When antiperovskite GaFe3C (no spin) is calculated with WC (remark: doubtful: it includes the strain energy of another functional's geometry), the relative energy vs. the run started from ferromagnetic order is 73.07 meV per Fe atom.

We ran PW91 on La2PtGeO6 in R-3 (on the lattice of La2PtSiO6) and found that its D(E) averaged from about 0.2 eV below to about 0.2 eV above EF is 0.429 states/eV per atom.

We ran LDA on MgBe2As2 in P-3m1 and found that its lowest optical phonon frequency at Γ (imaginary shown as negative) is 98.18 cm^-1, its mean electronic dielectric constant ε∞ is 10.66 and its isotropically averaged refractive index n(λ → ∞) is 3.265.

When monoclinic CuVCl2F in C2/m, monoclinic (at 4.5 GPa) is calculated with PBEsol (remark: doubtful: it relaxed to a cell whose proportions differ from the given one's by over 8%), the atomic volume is 16 Å³/atom.

When monoclinic TaAs2 in C2/m, monoclinic is calculated with PET-OMAD-S (machine-learned potential), the formation enthalpy is -0.5 eV/atom.

We ran PBEsol on Lu2GaAlO6 in R3 and found that its C13 is 86.08 GPa, its C33 is 186.7 GPa and its C44 is 82.93 GPa.

We ran MACE-MPA-0 (machine-learned potential) on MgSnO3 in Pnma and found that its atomic volume is 11 Å³/atom.

We ran PBEsol on NaCl-type LaSb and found that its atomic volume is 34 Å³/atom. Experiment gives it a volume of 34.17 Å³/atom (diffraction).

We ran revPBE on half-Heusler BiPtY (-4.5% biaxial strain in the (111) plane) (remark: without LO-TO splitting) and found that its top zone-centre optical mode is 168 cm^-1.

We ran GLLB-SC on a two-dimensional (2D) nanosheet of GeSe and found that its calculated minimum vertical band gap is 1.550 eV.

When tetragonal ordered Al0.5Ga0.5P in P-4m2, tetragonal is calculated with PET-MAD-S 1.6 (machine-learned potential), the atomic volume is 20 Å³/atom.

When CuAu-ordered GaAs0.5P0.5 is calculated with GFN1-xTB (tight binding), the lowest optical phonon frequency at Γ (imaginary shown as negative) is 75.24 cm^-1.

When TaSi2 in I4/mmm (on the lattice of ZrSi2) is calculated with PBE (remark: without LO-TO splitting), the top zone-centre optical mode is 230 cm^-1.

When orthorhombic MgNa2GeO4 in Pmm2, orthorhombic is calculated with r²SCAN0, the calculated minimum vertical band gap is 2.883 eV.

When Ru3Co2Ni in P-3m1 is calculated with PBE, the formation enthalpy is 0.3 eV/atom.

We ran PET-MAD-S 1.6 (machine-learned potential) on cubic ordered Al0.25Ga0.75P in P-43m, cubic (+2.4% biaxial strain in the (001) plane) and found that its atomic volume is 21 Å³/atom.

We ran revPBE on rhombohedral ordered Sc0.5In0.5N in R-3m, rhombohedral and found that its atomic volume is 13 Å³/atom.

When orthorhombic Ru3PbO8 in Cmmm, orthorhombic (-1.5% biaxial strain in the (001) plane) is calculated with PBE, the D(E) averaged from about 0.4 eV below to about 0.4 eV above EF is 0.596 states/eV per atom, the strain-induced change in total energy is 4.387 meV/atom and the average in-plane stress (tensile positive) is -3.946 GPa.

When InGaAlAs3 in P3m1 is calculated with optB88-vdW, the formation enthalpy is -0.4 eV/atom.

When orthorhombic In4PAs2Sb in Pmm2, orthorhombic is calculated with PBEsol (remark: doubtful), the Debye temperature ΘD from the average sound velocity is 235.1 K.

When trigonal MgGe2HfO5 in P3m1, trigonal (at 0.5 GPa) is calculated with rVV10, the atomic volume is 15 Å³/atom.

When monoclinic Ti3NbO8 in C2/m, monoclinic (-1.2% biaxial strain in the (001) plane) is calculated with PBEsol, the lattice parameter a is 9.202 Å, the b-axis length is 5.854 Å, the c-axis length is 4.728 Å, the mass per unit volume is 4.753 g/cm^3, the ⟨dNN⟩ is 1.957 Å and the minimum first-shell coordination distance d_min of Nb is 1.983 Å.

When Mn6Pt5Cu in Pmmm (-0.8% biaxial strain in the (010) plane) is calculated with PBE, the net spin moment is 2.1 Bohr magnetons per atom.

When a two-dimensional (2D) nanosheet of Pb2NBr is calculated with PET-OMAD-S (machine-learned potential), the average in-plane Young's modulus Y2D is 37.70 N/m.

We ran PBE on NaAuClBr in R3m and found that its atomic volume is 30 Å³/atom.

When HgCl in I4/mmm (-1% biaxial strain in the (100) plane) is calculated with HSE06@PBE, the calculated energy band gap is 3.3 eV. In the lab, unstrained HgCl (I4/mmm) shows a band gap of 3.5 eV.

We ran PBEsol on MnNi2Si in Pm-3m (remark: not the ground state) and found that its calculated energy band gap is 0.0 eV.

When rhombohedral RuCo in R-3m, rhombohedral is calculated with WC (remark: not the ground state), the D(E) averaged from about 0.2 eV below to about 0.2 eV above EF is 1.382 states/eV per atom and the Fermi-surface average of vF is 4.066 10⁵ m/s.

We ran PBE+SOC on cubic ZrSiO4 in F-43m, cubic (at 5 GPa) and found that its calculated minimum vertical band gap is 4.941 eV.

We ran LDA+U on a two-dimensional (2D) nanosheet of MoCrO6 (+1% biaxial strain in its plane) and found that its harmonic mean of the directional hole effective masses is 1.131 mₑ, its strain-induced change in total energy is 0.979 meV/atom and its mean in-plane 2D stress (positive = tensile) is 1.272 N/m.

We ran rev-vdW-DF2 on trigonal GeHfO4 in P321, trigonal and found that its calculated energy band gap is 3.8 eV.

We ran PBE on HgSb3 in I4/mmm (remark: doubtful) and found that its D(E) averaged from about 0.2 eV below to about 0.2 eV above EF is 0.547 states/eV per atom.